DFT results

crystal, space group, case, method, remark, result, expt.
zinc-blende CuCl, #216, -, r²SCAN+rVV10, -, long-wavelength transverse optical (TO) phonon frequency 167 1/cm, "zone-centre TO phonon 172 cm⁻¹ (zincblende, probably at 40 K, Raman)"
Ba2B10O17, #2, -, SCAN, -, formation energy -2.80 eV per atom, -
C-type Lu2O3, -, -, B3LYP, -, lattice parameter a 10.472 Å, a = 10.391 Å
NaCl-type LaN, -, -, "PET-OMATPES (a learned potential that was trained on r²SCAN), at its own relaxed structure and not DFT's", -, atomic volume 18.6 Å³ per atom, volume 18.50 Å³/atom (diffraction)
iron pyrite (FeS2), -, -, RPBE, -, lattice parameter a 5.447 Å, a = 5.4 Å (pyrite)
ZrIr, Pm-3m, -, vdW-DF2, -, Ir spin magnetic moment ms 0.00 μ_B, -
α-BeCl2, Ibam, -, r²SCAN+D4, -, lattice parameter a 5.231 Å; unit cell dimension b 9.808 Å; unit cell dimension c 5.210 Å, "a = 5.285, b = 9.807, c = 5.227 Å (diffraction, on the paper's own axes)"
Cs2In2(Te4O10)(TeO3)2, #2, -, HSEsol, -, calculated E_gap 4.35 eV, -
rock-salt CaO, -, -, PBE+D3, -, formation energy -3.10 eV per atom, "formation enthalpy -635 kJ/mol (298 K, Kubaschewski thermochemical tables)"
KPb2Cl5, #14, -, BLYP, -, K0 9 GPa, -
CdCl2-type CoCl2, #166, -, r²SCAN+rVV10, in its own antiferromagnetic order, net spin moment 0.00 μB/atom, -
SnNb2O6, C2/c, on the r2SCAN structure, DD-r²SCANH with spin-orbit coupling, -, calculated E_gap 2.83 eV, "optical gap 2.33 eV (roughly, with about 2.45 eV in most powders from a flux, at an unstated temperature, by diffuse reflectance)"
L12 YbIn3, -, -, r²SCAN0, -, atomic volume 24.8 Å³ per atom, volume 24.60 Å³/atom (diffraction)
Fe3P, I-4, -, r²SCAN+D3, -, K0 178 GPa, "bulk modulus 162.4 GPa (tetragonal schreibersite-type, 300 K, single-crystal and powder XRD in diamond anvil cell)"
CeRhAs, #62, -, r²SCAN+rVV10, -, isotropic modulus of rigidity 34.6 GPa; isotropic modulus of elasticity E 93.8 GPa; Poisson's ratio (polycrystalline average) 0.355; single-crystal elastic constant C11 110 GPa; single-crystal elastic constant C12 57.0 GPa; single-crystal elastic constant C13 80.5 GPa, -
Ti3SiC2, #194, -, OFR2, -, net spin moment 0.00 μB/atom, -
klockmannite CuSe, -, -, r²SCANh, -, lattice parameter a 3.990 Å; unit cell dimension c 17.298 Å, "a = 3.93, c = 17.22 Å (klockmannite)"
B1 KBr, -, r2SCAN+rVV10 optimized structure, QSGW, -, calculated lowest direct bandgap 8.60 eV, "band gap 7.5 eV (NaCl structure, approximate value)"
LaAu2Ge2, #139, -, BEEF-vdW, -, formation energy -0.56 eV per atom, -
La2ZrS5, Pnma, on the r2SCAN structure, r²SCAN0, -, calculated E_gap 2.78 eV, -
Rb4Ge(P2S6)2, #15, -, DFT-HSE06, -, calculated E_gap 3.37 eV, Rb4Ge(P2S6)2 (monoclinic): band gap 3.0 eV
perovskite KNiF3, Pm-3m, -, BEEF-vdW, -, atomic volume 13.9 Å³ per atom, -
shandite Co3Sn2S2, -, -, B3LYP, -, Co spin magnetic moment ms 1.27 μ_B, "ordered moment 0.3 μB (rhombohedral shandite, for Co, earlier transport measurements as cited)"
Ba3NiTa2O9, #164, -, DFT-HSE06, -, formation energy -2.93 eV per atom, -